crystal	space group	case	functional	result	experiment
rock-salt PbTe	Fm-3m	-	r²SCAN+rVV10	G_H 26.63 GPa; polycrystalline Young's modulus (Hill) 66.68 GPa; C11 123.6 GPa; C12 5.48 GPa; C44 14.59 GPa	shear modulus = 21.1 GPa (300 K, from measured sound speeds, ultrasonic pulse-echo), Young's modulus = 58 GPa, C11 = 105.3 GPa (altaite, 298 K), C12 = 7.64 GPa (altaite, 298 K), C44 = 13 GPa (altaite, 298 K)
Ag5Cl2NS4	Amm2	-	MACE-MPA-0 (machine-learned potential)	G_H 9.64 GPa; polycrystalline Young's modulus (Hill) 27.00 GPa; Hill-averaged Poisson ratio 0.401; polycrystalline P-wave velocity 3.457 km s⁻¹; isotropic aggregate V_S 1.406 km s⁻¹; Debye temperature (elastic) 170.8 K	-
HgSeTeZn	P3m1	-	PET-OMat-S (machine-learned potential)	G_H 15.65 GPa; polycrystalline Young's modulus (Hill) 41.62 GPa; C11 59.47 GPa; C12 31.95 GPa; C13 26.51 GPa; C33 78.79 GPa	-
SeTe2Zn3	Imm2	-	PET-MAD-S 1.6 (machine-learned potential)	G_H 25.73 GPa; polycrystalline Young's modulus (Hill) 65.96 GPa; Hill-averaged Poisson ratio 0.281; polycrystalline P-wave velocity 3.907 km s⁻¹; isotropic aggregate V_S 2.155 km s⁻¹; Debye temperature (elastic) 239.8 K	-
Cs2NiO2	I4/mmm	cell parameters taken from Rb2NiO2	MACE-MPA-0 (machine-learned potential)	G_H 18.00 GPa; polycrystalline Young's modulus (Hill) 47.70 GPa; C11 52.47 GPa; C12 35.37 GPa; C13 35.20 GPa; C33 114.7 GPa	-
zinc blende InP	-	-	DFT-PBEsol	G_H 32.08 GPa; polycrystalline Young's modulus (Hill) 82.91 GPa; energy relative to the R-3m phase -94.80 meV per atom	shear modulus = 34.3 GPa (isotropic average of measured elastic constants), Young's modulus = 93.8 GPa (zincblende, isotropic polycrystal average)
Cd6S5Te	P3m1	-	PET-OMat-S (machine-learned potential)	G_H 16.40 GPa; polycrystalline Young's modulus (Hill) 44.23 GPa; C11 70.93 GPa; C12 39.79 GPa; C13 33.81 GPa; C33 82.86 GPa	-
BiLiO3	R-3c	-	MACE-MPA-0 (machine-learned potential)	G_H 50.55 GPa; polycrystalline Young's modulus (Hill) 130.6 GPa; C11 179.9 GPa; C12 76.35 GPa; C13 70.34 GPa; C33 153.0 GPa	-
Hg6S5Se	P3m1	-	Stillinger-Weber (force field)	G_H 23.18 GPa; polycrystalline Young's modulus (Hill) 62.18 GPa; C11 98.20 GPa; C12 51.55 GPa; C13 46.57 GPa; C33 102.6 GPa	-
C4HfSi3	P3m1	-	GFN1-xTB (tight binding)	G_H 42.39 GPa; polycrystalline Young's modulus (Hill) 117.0 GPa; C11 310.7 GPa; C12 101.2 GPa; C13 80.25 GPa	-
AlN4Y3	R-3m	cell parameters taken from Y3ScN4	SevenNet-0 (machine-learned potential)	G_H 41.32 GPa; polycrystalline Young's modulus (Hill) 112.5 GPa; C11 206.1 GPa; C12 118.0 GPa; C13 74.57 GPa; C33 275.2 GPa	-
Nb4AsP3	Cm	-	PET-MAD-S 1.6 (machine-learned potential)	G_H 96.71 GPa; polycrystalline Young's modulus (Hill) 243.0 GPa	-
ordered MoGe0.5Si1.5	Aem2	-	PET-OMAD-S (machine-learned potential)	G_H 150.5 GPa; polycrystalline Young's modulus (Hill) 358.8 GPa; Hill-averaged Poisson ratio 0.192; polycrystalline P-wave velocity 7.474 km s⁻¹; isotropic aggregate V_S 4.613 km s⁻¹; Debye temperature (elastic) 633.9 K	-
Al7RhTi4	Pmmm	-	PET-OMat-S (machine-learned potential)	G_H 64.06 GPa; polycrystalline Young's modulus (Hill) 162.1 GPa; Hill-averaged Poisson ratio 0.266; polycrystalline P-wave velocity 6.857 km s⁻¹; isotropic aggregate V_S 3.874 km s⁻¹; Debye temperature (elastic) 512.7 K	-
AsGaInP	Pmn21	-	PET-OMat-S (machine-learned potential)	G_H 33.43 GPa; polycrystalline Young's modulus (Hill) 84.47 GPa	-
ordered AlAs0.25P0.75	P-43m	-	PET-MAD-S 1.6 (machine-learned potential)	G_H 45.08 GPa; polycrystalline Young's modulus (Hill) 113.0 GPa; C11 116.4 GPa; C12 56.05 GPa; C44 59.03 GPa; Hill-averaged Poisson ratio 0.253	-